{"formula": "magnesium titanate (MgTiO₃)", "sg": "P4mm, tetragonal", "xc": "r2SCAN", "remark": "without LO-TO splitting", "maximum zone-center phonon frequency (no LO-TO splitting) [cm-1]": 829, "lab value": "MgTiO3 (R-3): highest zone-centre phonon 714 cm⁻¹ (powder, 293 K, Raman spectroscopy)"}
{"formula": "In₃GaSe₂S₂", "sg": "P3m1, trigonal", "xc": "HSE06@PBE", "calculated bandgap [eV]": 1.26}
{"formula": "Ga5P2As3", "sg": "R3m", "case": "+2.25% uniaxial strain along [11-20]", "xc": "PBEsol", "lattice parameter a [Å]": 3.940, "unit cell dimension c [Å]": 48.08, "ρ [g/cm³]": 4.827, "avg. NN distance rNN [Å]": 2.392, "minimum first-shell coordination distance d_min of Ga [Å]": 2.357, "longest Ga–neighbour distance in the first coordination sphere [Å]": 2.451}
{"formula": "NaZnHI₂", "sg": "Pmmm, orthorhombic", "xc": "PBEsol", "formation enthalpy [eV per atom]": -0.59}
{"formula": "PbSi3C4", "sg": "P3m1", "case": "-0.75% uniaxial strain along [11-20]", "xc": "GLLB-SC", "calculated direct band gap [eV]": 1.232}
{"formula": "NbMo5N6", "sg": "C2/m", "case": "-1.5% uniaxial strain along [001]", "xc": "r2SCAN", "lattice parameter a [Å]": 12.44, "cell length b [Å]": 2.880, "unit cell dimension c [Å]": 7.449, "ρ [g/cm³]": 9.033, "avg. NN distance rNN [Å]": 2.153, "minimum first-shell coordination distance d_min of Mo [Å]": 2.132}
{"formula": "TaW₂MoS₈", "sg": "Pmm2, orthorhombic", "xc": "PBEsol", "electronic DOS in a window of about ±0.4 eV centered on the Fermi energy [states/eV per atom]": 0.218}
{"formula": "rhombohedral BTO", "xc": "rigid-ion Morse (force field)", "remark": "doubtful", "polycrystalline longitudinal sound velocity [km/s]": 6.804, "polycrystalline transverse sound velocity [km/s]": 3.807, "Debye temperature from elastic wave velocities [K]": 539.1, "lab value": "BaTiO3 (P4mm): longitudinal speed of sound 5.5 km/s, transverse speed of sound 3160 m/s, or 3.16 km/s (298 K, poled ceramic, constant D)"}
{"formula": "CoCu₃", "sg": "R3̄m, rhombohedral", "case": "-1.5% biaxial strain in the (11-20) plane", "xc": "PBEsol", "average volume per atom [Å³ per atom]": 10.9}
{"formula": "GeBi₂Sb₂Se₇", "sg": "P3m1, trigonal", "xc": "r2SCAN", "remark": "doubtful: it includes the strain energy of another functional's geometry", "formation enthalpy [eV per atom]": -0.30}
{"formula": "ordered Mg₀.₂Zn₀.₈O", "sg": "R3m, rhombohedral", "case": "+0.5% biaxial strain in the (0001) plane", "xc": "PBEsol", "lattice parameter a [Å]": 3.239, "unit cell dimension c [Å]": 39.16, "ρ [g/cm³]": 5.123, "avg. NN distance rNN [Å]": 1.972, "minimum first-shell coordination distance d_min of Zn [Å]": 1.970, "longest Zn–neighbour distance in the first coordination sphere [Å]": 1.982}
{"formula": "rock-salt niobium monocarbide", "case": "-4.5% biaxial strain in the (111) plane", "xc": "PBE", "electronic DOS in a window of about ±0.2 eV centered on the Fermi energy [states/eV per atom]": 0.354, "Fermi velocity averaged over the Fermi surface [10⁵ m/s]": 8.197, "strain energy per atom [meV atom⁻¹]": 89.84, "mean biaxial stress (tension positive) [GPa]": -30.46}
{"formula": "SiGe", "sg": "P-6m2", "xc": "PET-OMAD-S (machine-learned potential)", "bulk elastic modulus [GPa]": 75}
{"formula": "wurtzite lithium chloride", "xc": "PET-OMAD-S+D3(BJ) (machine-learned potential)", "average volume per atom [Å³ per atom]": 19.2, "lab value": "LiCl (Fm-3m): volume 17.00 Å³/atom (diffraction)"}
{"formula": "BaSnTi2O6", "sg": "P4/mmm", "xc": "PBEsol+U", "remark": "doubtful", "directionally averaged hole effective mass (harmonic mean) [m_e]": 0.840}
{"formula": "NaInClI", "sg": "P4/mmm, tetragonal", "xc": "PBE", "calculated bandgap [eV]": 1.33}
{"formula": "2H-tin disulfide", "sg": "P3̄m1, trigonal", "xc": "PBE+D3(BJ)", "lattice parameter a [Å]": 3.667, "unit cell dimension c [Å]": 5.797, "ρ [g/cm³]": 4.497, "avg. NN distance rNN [Å]": 2.582, "lab value": "a = 3.65, c = 5.88 Å (hexagonal), density 4.5 g/cm³ (berndtite, synthetic)"}
{"formula": "Ag", "sg": "Fm-3m", "xc": "optB88-vdW", "average volume per atom [Å³ per atom]": 17.7, "lab value": "volume 16.87 Å³/atom (diffraction)"}
{"formula": "BiSb", "sg": "Pm-3m", "xc": "r2SCAN", "lattice parameter a [Å]": 3.883, "ρ [g/cm³]": 9.384, "avg. NN distance rNN [Å]": 3.362, "lab value": "BiSb (R-3m): density 8.392 g/cm³ (284.15 K, specific gravity of Bi-Sb alloy)"}
{"formula": "TiMo2ReS8", "sg": "P3m1", "case": "on the lattice of ZrMo2ReS8", "xc": "r2SCAN", "magnetization M [Bohr magnetons per atom]": 0.06}
{"formula": "VNbC₂", "sg": "P6̄m2, hexagonal", "case": "-3% biaxial strain in the (0001) plane, other dimensions held", "xc": "PBEsol", "avg. NN distance rNN [Å]": 2.072, "minimum first-shell coordination distance d_min of V [Å]": 2.039, "longest V–neighbour distance in the first coordination sphere [Å]": 2.039}
{"formula": "Th₂BiPTe₂", "sg": "P4̄m2, tetragonal", "xc": "PBEsol", "electronic DOS in a window of about ±0.2 eV centered on the Fermi energy [states/eV per atom]": 0.429}
{"formula": "SnSi₆C₇", "sg": "I4̄m2, tetragonal", "case": "-1% biaxial strain in the (001) plane", "xc": "PBE", "electron effective mass [m_e]": 0.30}
{"formula": "SbGaAlN₃", "sg": "Cc, monoclinic", "xc": "PBEsol", "average volume per atom [Å³ per atom]": 13.2}
{"formula": "MoTe2", "case": "sheet, +1% biaxial strain in its plane", "xc": "LDA", "electron effective mass [m_e]": 0.51}
{"formula": "Ga4Se3S", "sg": "P3m1", "case": "-3% biaxial strain in the (0001) plane", "xc": "r2SCAN+rVV10", "electron effective mass [m_e]": 0.51}
{"formula": "tantalum disilicide (TaSi₂)", "sg": "I4/mmm, tetragonal", "xc": "MACE-MPA-0 (machine-learned potential)", "average volume per atom [Å³ per atom]": 14.6, "lab value": "TaSi2 (P6422): volume 14.47 Å³/atom (diffraction)"}
{"formula": "BaSrGe2O6", "sg": "P4/mmm", "xc": "PBE", "c44 [GPa]": 136.3}
{"formula": "CaSrSn₂O₆", "sg": "P4/mmm, tetragonal", "case": "at 3 GPa", "xc": "HSE06@PBE", "calculated direct band gap [eV]": 4.029}
{"formula": "Zr₃SiO₈", "sg": "R3̄m, rhombohedral", "xc": "PBEsol", "average volume per atom [Å³ per atom]": 10.1}
{"formula": "indium(III) sulfide (In₂S₃)", "sg": "R3̄m, rhombohedral", "xc": "HSE06@PBE", "calculated direct band gap [eV]": 1.699, "lab value": "In2S3 (β, I41/amd): smallest direct gap 2.03 eV (300 K, optical)"}
{"formula": "ordered NiGe₀.₁₂₅Si₀.₈₇₅", "sg": "R3, rhombohedral", "xc": "PBEsol", "average volume per atom [Å³ per atom]": 11.4}